First-principles data

Hf1 Ni2 Si6 Ti1 Zr2 (Cm) by PBEsol → average DOS within approximately ±0.4 eV of the Fermi level 0.618 states/eV per atom
calcium titanium oxide (CaTiO₃) (P4/mbm) by LDA → electron band mass 0.55 m0
C₄H₁₂Br₄FeN (F4̄3m) by rVV10 → calculated E_gap 0.98 eV
CrPt4Ni3 (I4/mmm) by PET-OMat-S (machine-learned potential) → average volume per atom 13.5 A^3/atom
Cd1 O2 Se2 Sr2 Zn1 (P3m1), lattice parameters set to Sr₂CdZnO₂S₂ values by r2SCAN → direction-averaged hole mass mh (harmonic mean) 0.491 m0, modulus of rigidity (Hill average) 29.42 GPa, aggregate Young's modulus Y (VRH) 78.91 GPa, elastic stiffness coefficient c11 128.7 GPa, elastic stiffness coefficient c12 73.08 GPa
Cd3Al2S5Se (R3) by SCAN (remark: doubtful: it includes the strain energy of another functional's geometry) → formation energy from the elements -0.99 eV per atom
Ta₂Ru₃IrCo₂ intermetallic (Pmm2) by LDA → average DOS within approximately ±0.2 eV of the Fermi level 1.003 states/eV per atom
Hg1 Pb4 Se1 Te4 (I4/mmm) by r2SCAN → formation energy from the elements -0.41 eV per atom
iron cobalt silicide (FeCoSi) (Pnma), pressure: 7.5 GPa by CHGNet 0.3.0 (machine-learned potential) → average volume per atom 10.3 A^3/atom
face-centered cubic Ar, pressure: 6 GPa by r²SCAN+D3(BJ) → average volume per atom 24.2 A^3/atom
Sc5SnSe4 (I4/m) by WC → average DOS within approximately ±0.2 eV of the Fermi level 0.522 states/eV per atom
calcium bismuth niobium oxide (Ca₂BiNbO₆) (C2/m), uniaxially strained by -1% along [010] by mBEEF → direction-averaged hole mass mh (harmonic mean) 0.513 m0
calcium scandium oxide (Ca₃Sc₂O₆) (I4/mmm) by rigid-ion Morse (force field) (remark: without LO-TO splitting) → highest phonon wavenumber at q = 0 (without LO–TO splitting) 844 cm⁻¹
C₆HCl₂N₃O₆ (C2), pressure: 1.5 GPa by DD-RSH-CAM → calculated E_gap 5.23 eV
Au₇Co intermetallic (Fm3̄m), lattice parameters set to Ir₇Co values by PBEsol → magnetization M 0.14 μB/atom
silver aluminum selenide (AgAlSe₂) (Amm2) by mBEEF → average DOS within approximately ±0.4 eV of the Fermi level 0.131 states/eV per atom
ordered Zr₀.₅Ti₀.₅Se₂ (P2/m) by r²SCAN+D3(BJ) → unit cell dimension a 6.089 Å, b-axis lattice constant 3.669 Å, c-axis lattice parameter 6.359 Å, mass per unit volume 5.317 g/cm^3, average nearest-neighbor distance ⟨dNN⟩ 2.589 Å, β (conventional cell) 90.05 deg
AgCuGa2Te3Se (Cm) by PET-MAD-S 1.6+D3(BJ) (machine-learned potential) → average volume per atom 27.0 A^3/atom
Sr2Ti2SnO8 (C2/m) by PBEsol → lowest q = 0 optical phonon frequency ν_opt (minus sign if imaginary) 38.68 cm⁻¹, one-third of the trace of the high-frequency dielectric tensor 4.328, isotropically averaged refractive index n(λ → ∞) 2.080
Al5 As2 N3 (C2) by PBEsol → polycrystalline shear wave velocity 4.178 km s⁻¹, Debye temperature from elastic constants 571.2 K
molybdenum phosphide (MoP) (P6̄m2), +1% equibiaxial strain in (112̄0) by r2SCAN → average DOS within approximately ±0.2 eV of the Fermi level 0.378 states/eV per atom, average band velocity magnitude at EF 6.312 10⁵ m/s, ΔE vs. the undeformed cell 4.352 meV/atom, ⟨σ∥⟩ (tension positive) 4.771 GPa
Al3 As3 B5 N5 (P3m1) by r2SCAN → mass per unit volume 4.066 g/cm^3, average nearest-neighbor distance ⟨dNN⟩ 1.784 Å, unit cell dimension a 2.965 Å, c-axis lattice parameter 23.05 Å
Ta₅V₂ intermetallic (I4/mmm) by PBEsol+DMFT → calculated E_gap 0.00 eV
Zr₂Sn intermetallic (P6₃/mmc) by r2SCAN → average volume per atom 22.1 A^3/atom
lead cadmium tin selenide (PbCdSn₂Se₄) (Fmmm) by PBEsol → average volume per atom 25.9 A^3/atom
MgTcF6 (R-3), at 10 GPa by PBEsol → average volume per atom 10.6 A^3/atom
S2 Se4 Sn3 Te2 Ti1 (P3m1) by rev-vdW-DF2 → average DOS within approximately ±0.4 eV of the Fermi level 0.515 states/eV per atom
C1 Ge1 Si1 Sn1 (I2₁2₁2₁) by HSE06 → calculated E_gap 1.00 eV
Pb2SnNbO6 (P4/mmm) by PBEsol → average DOS within approximately ±0.2 eV of the Fermi level 0.380 states/eV per atom
UNi2Ge2 (I4/mmm), +1% biaxial strain in the (100) plane by SCAN+rVV10 → magnetization M 0.00 μB/atom
Ga1 Mo4 Se4 Te4 (F4̄3m) by MS1 → average volume per atom 23.5 A^3/atom; vs lab value: volume 23.03 Å³/atom (diffraction)
barium manganese fluoride (BaMn₂F₆) (P3̄1m), parallel spin configuration by B3PW91 → maximum spin magnetic moment on a single atom 4.630 μ_B